Formula & Space group & Case & measured & Method & Remark & Result \\
\hline
Ti8SiC3 & R-3m & - & - & rMS-RPBEl & - & mean atomic volume 15.0 A^3/atom \\
Ba$_2$NdRuO$_6$ & Fm-3m & - & - & SevenNet-l3i5 (machine-learned potential) & - & mean atomic volume 15.9 A^3/atom \\
P2S7 & P-1 & - & - & rev-vdW-DF2 & - & mean atomic volume 23.2 A^3/atom \\
Ga$_2$Al$_4$AsP$_5$ & P3m1 & - & - & GAM & - & mean atomic volume 21.1 A^3/atom \\
MgHg2Cd2Te5 & R3m & - & - & HSE & - & calculated E$_g$ 0.86 eV \\
YRu$_3$B$_2$ & P6/mmm & - & - & PET-OMat-S (machine-learned potential) & - & ΔE$_f$ -0.45 eV/atom \\
UAsTe & P4/nmm & - & UAsTe (I4/mmm): saturation moment per atom = 0.43 μB (magnetization) & DFT-LDA & - & magnetic moment 0.72 μ_B/atom \\
C$_2$H$_2$BClF$_3$N & P-1 & P = 0.5 GPa & - & r²SCAN+D3(BJ) & - & lattice parameter along the a axis 7.312 Å; unit-cell edge length b 7.338 Å; length of lattice vector c 9.008 Å; density 2.031 g/cm3; avg. NN distance r$_{NN}$ 1.283 Å; minimum distance from N to its nearest neighbors 1.142 Å \\
WNi$_3$ & P6$_3$/mmc & +3.6% biaxial strain parallel to (11-20) & - & r²SCAN & - & reflectivity R(λ = 589 nm) 66.23 %; real refractive index (589 nm) 4.605; k at 589 nm 4.809; real refractive index (193 nm) 1.072; k at 193 nm 2.203 \\
Ba$_2$AlBiO$_6$ & Fm-3m & - & - & B3PW91 & - & calculated E$_g$ 1.66 eV \\
ZrVMo2N4 & P2/m & P2/m order with 44% unlike pairs & - & HSE & - & calculated E$_g$ 0.00 eV \\
TaS2 & Pa-3 & - & TaS2 (phase not stated): formation enthalpy = -354 kJ/mol, or -1.223 eV/atom (298.15 K) & rVV10 & - & ΔE$_f$ -0.78 eV/atom \\
WNiGa & Cmmm & on the lattice of WNiAl & - & GGA-PBEsol & - & average DOS within approximately ±0.2 eV of the Fermi level 0.588 states/eV per atom \\
C$_6$N$_6$O$_3$ & P2$_1$ & - & - & r²SCAN+D3(BJ) & - & minimum distance from N to its nearest neighbors 1.152 Å; longest N–X distance (X = first-shell neighbor) 1.383 Å \\
Al$_4$NSb$_3$ & Cm & - & - & TPSS & - & average DOS within approximately ±0.2 eV of the Fermi level 0.124 states/eV per atom \\
SbRhF$_6$ & R-3 & - & - & DFT-LDA & doubtful & effective mass of electrons 0.65 m₀ \\
Sc$_2$Ni$_3$Cu$_3$ & R32 & - & - & AM05 & - & average DOS within approximately ±0.2 eV of the Fermi level 0.590 states/eV per atom \\
rock-salt SnTe & - & - & formation enthalpy = -60.67 kJ/mol (298 K, mass spectrometry of the vapour) & MS-B86bl & - & ΔE$_f$ -0.27 eV/atom \\
Cd1 Nd1 Rh2 & Pmma & - & - & MACE-MPA-0 (machine-learned potential) & - & arithmetic mean of the Voigt and Reuss shear moduli 29.07 GPa; E$_{VRH}$ 76.25 GPa; Poisson's ratio (Voigt–Reuss–Hill average) 0.311; longitudinal wave speed c$_L$ in a polycrystal 3.433 km s⁻¹; S-wave velocity of the polycrystalline material 1.797 km s⁻¹; Debye temperature from elastic constants 215.8 K \\
Ti5Pd & P4/mmm & -0.8% uniaxial strain along [001] & - & GGA-PBEsol & - & calculated E$_g$ 0.00 eV \\
Sn$_2$Zn$_2$SeTe$_3$ & I4/mmm & - & - & r²SCAN & - & ΔE$_f$ -0.24 eV/atom \\
SrCl$_2$ & R-3m & - & SrCl2 (fluorite, Fm-3m): Poisson's ratio = 0.313 (single crystal, 300 K, isotropic Hill average from single-crystal elastic constants, ultrasonic pulse) & rev-vdW-DF2 & - & elastic constant C$_{33}$ 16.90 GPa; elastic constant C$_{44}$ 7.58 GPa; Poisson's ratio (Voigt–Reuss–Hill average) 0.317 \\
Mo$_2$As$_3$ & C2/m & +1.6% biaxial strain parallel to (001) & - & DFT-LDA & - & average DOS within approximately ±0.2 eV of the Fermi level 0.440 states/eV per atom \\
spinel Si$_3$N$_4$ & - & +3% biaxial strain parallel to (111) & unstrained Si3N4 (Fd-3m): band gap = 4.85 eV (powder, soft X-ray emission and absorption) & GGA-PBEsol & - & calculated E$_g$ 2.52 eV \\
Ta$_4$ZrFe$_5$ & P4/mmm & P = 6 GPa & - & PET-OMat-S (machine-learned potential) & - & elastic constant C$_{44}$ 59.93 GPa; Poisson's ratio (Voigt–Reuss–Hill average) 0.364; longitudinal wave speed c$_L$ in a polycrystal 4.874 km s⁻¹; S-wave velocity of the polycrystalline material 2.257 km s⁻¹; Debye temperature from elastic constants 312.1 K \\
MnSb4Se7 & C2/m & spins up-up-down & - & sX-LDA & - & magnetic moment 0.14 μ_B/atom \\
SrPb$_2$SnTe$_3$S & Pm & -1% uniaxial strain parallel to [100] & - & PET-OMAD-S (machine-learned potential) & - & mean atomic volume 32.0 A^3/atom \\
Zr$_2$HfS$_2$Se$_4$ & P3m1 & - & - & rev-vdW-DF2 & - & ΔE$_f$ -1.48 eV/atom \\
TiO$_2$ & Fd-3m & - & TiO2 (phase not stated): refractive index = 2.7 (in the visible); TiO2 (rutile, P42/mnm): electronic permittivity = 7.37 (weighted mean over directions), size of the birefringence = 0.287 (mean value) & GGA-PBEsol & - & lowest ω$_{opt}$(Γ) (< 0 if imaginary) 17.38 1/cm; mean electronic dielectric constant ε$_∞$ 3.226; long-wavelength refractive index n$_∞$ averaged over polarisation directions 1.796; birefringence (n$_e$ − n$_o$) 0.000 \\
Cd$_7$STe$_6$ & I-4m2 & lattice fixed to that of Hg$_7$STe$_6$ & - & mBEEF & - & calculated E$_g$ 1.08 eV \\
C9H6AuClN3PS3 & P-1 & at 2 GPa & - & DFT-LDA & - & hole effective mass (harmonic mean over directions) 1.803 m₀ \\
CuNiO$_2$ & Pmmm & +0.5% uniaxial strain parallel to [010] & - & PET-OMat-S (machine-learned potential) & - & mean atomic volume 10.8 A^3/atom \\